rhombohedral SnGe6Si in R3m, #160 by PET-OMAD-S (machine-learned potential) (remark: without LO-TO splitting) => highest zone-center phonon frequency 372 cm-1
tetragonal CdCuOS in P4/nmm, #129 by r2SCAN meta-GGA => density of states within about 0.2 eV of the Fermi level 0.243 states/eV per atom
orthorhombic Cs2Na2TiTe4 in C222, #21 by r2SCANh => computed band gap 2.28 eV
TlSbF4 in C2, +2% biaxial strain in the (001) plane by DFT (PBEsol) => computed band gap 4.02 eV
rhombohedral HfCuNi3Zn in R3m, #160 by HSE06 hybrid DFT => computed band gap 0.00 eV
In in I4/mmm, +0.8% uniaxial strain along [110] by DFT (PBEsol) => density of states within about 0.2 eV of the Fermi level 0.419 states/eV per atom, mean Fermi velocity 15.84 10⁵ m/s, Drude plasma energy (mean over directions) 10.48 eV, resistivity times mean free path, ρλ (mean over directions) 7.368 10⁻¹⁶ Ω m², energy relative to the unstrained cell 0.293 meV/atom, uniaxial stress, positive in tension 0.375 GPa; vs experiment: unstrained In (I4/mmm): plasma energy = 10.9 eV (unrestricted Drude plus two-Lorentz fit)
ZrSnS2Se2 in C2/m by HISS => computed band gap 1.06 eV
hexagonal Ba3BPO3 in P63/mmc, #194 by r2SCAN meta-GGA (remark: without LO-TO splitting) => highest zone-center phonon frequency 1202 cm-1
CdZnO2 in Pmc21 by GW (G₀W₀@r2SCAN) => computed band gap 0.97 eV
tetragonal MgZr3 in I4/mmm, #139, -1.5% biaxial strain in the (001) plane by PET-MAD-S 1.6 (machine-learned potential) => lowest optical phonon at the zone centre (negative if imaginary) 59.53 cm⁻¹
CaSnO3 in Cmcm by PBEsol+D3(BJ) => formation energy -2.47 eV/atom
rock-salt HfN in Fm-3m by DFT (PBEsol) => density of states within about 0.2 eV of the Fermi level 0.297 states/eV per atom, mean Fermi velocity 11.09 10⁵ m/s
tetragonal MgPtPd2 in P4/mmm, #123 by DFT-LDA (remark: without LO-TO splitting) => highest zone-center phonon frequency 280 cm-1
tetragonal TiIn3 in I4/mmm, #139 by PET-OMat-S (machine-learned potential) (remark: without LO-TO splitting) => highest zone-center phonon frequency 177 cm-1
BiGaF6 in R-3, +0.5% biaxial strain in the (11-20) plane by HSE06 hybrid DFT => computed smallest direct gap 6.676 eV, energy relative to the unstrained cell 0.088 meV/atom, mean in-plane stress, positive in tension 0.192 GPa
tetragonal BaPd2P2 in P4/mmm, #123 by r2SCAN meta-GGA => density 6.538 g/cm³, mean distance to the nearest neighbour 2.620 Å, lattice constant a 4.269 Å, lattice constant c 5.743 Å, mean distance from the Ba site to its 16 nearest neighbours 3.517 Å; vs experiment: a = 4.256, c = 5.647 Å (CeMg2Si2 type, powder)
K2MgHfTe4 in I-42m by WC => formation energy -0.88 eV/atom
tetragonal ZnCdGeSe4 in I-4, #82 by r2SCAN meta-GGA (remark: without LO-TO splitting) => highest zone-center phonon frequency 279 cm-1
trigonal CdZnSSe in P3m1, #156, -0.8% biaxial strain in the (0001) plane by r2SCAN meta-GGA => energy relative to the unstrained cell 1.053 meV/atom, mean in-plane stress, positive in tension -0.888 GPa
ZnAl2Te4 in P-42m by PBEsol+D3 => computed smallest direct gap 1.567 eV
Ta2Si3C5 in P3m1, -0.75% uniaxial strain along [0001] by r2SCAN meta-GGA => mean transverse strain 0.151 %
Ti in P6/mmm, -2.4% uniaxial strain along [1-100] by r2SCAN meta-GGA => lattice constant a 4.496 Å, lattice constant c 2.833 Å, density 4.730 g/cm³, mean distance to the nearest neighbour 2.652 Å, shortest distance from Ti to its first shell of neighbours 2.562 Å, longest distance from Ti to its first shell of neighbours 2.993 Å; vs experiment: unstrained Ti (P63/mmc): density = 4.5 g/cm³ (wire); unstrained Ti (ω, hP2, P6/mmm): a = 4.625, c = 2.813 Å (metastable, decompressed)
Li2B in R-3m by HSE06 hybrid DFT (remark: doubtful: it includes the strain energy of another functional's geometry) => formation energy -0.09 eV/atom
tetragonal BaAgSn3 in I4mm, #107 by DFT (PBEsol) => lowest optical phonon at the zone centre (negative if imaginary) 53.13 cm⁻¹
Ga2BN2As in Imm2 by HSE06 hybrid DFT => volume 12.1 Å³/atom
orthorhombic KTlAgTaSe4 in I222, #23, on the lattice of KTlInTaSe4 by r2SCAN meta-GGA (remark: without LO-TO splitting) => highest zone-center phonon frequency 258 cm-1
orthorhombic AlTaO4 in Cmmm, #65 by DFT (PBEsol) => lowest optical phonon at the zone centre (negative if imaginary) 108.1 cm⁻¹
orthorhombic PbSn2Te3 in Immm, #71 by r2SCAN meta-GGA => lowest optical phonon at the zone centre (negative if imaginary) -45.20 cm⁻¹
chalcopyrite Ga2AsSb by MACE-MPA-0 (machine-learned potential) => volume 26.6 Å³/atom
BaCuGa in P4/nmm by HISS => density of states within about 0.2 eV of the Fermi level 0.591 states/eV per atom
tetragonal Ba2In2O5 in P4/mmm, #123, on the lattice of Ba2Sc2O5 by r2SCAN meta-GGA => computed smallest direct gap 1.574 eV; vs experiment: Ba2In2O5 (Ima2): optical gap = 2.94 eV (at an unstated temperature, by diffuse reflectance spectroscopy, on a polycrystal)
tetragonal PbCaF4 in I41/amd, #141 by DFT-LDA (remark: without LO-TO splitting) => highest zone-center phonon frequency 379 cm-1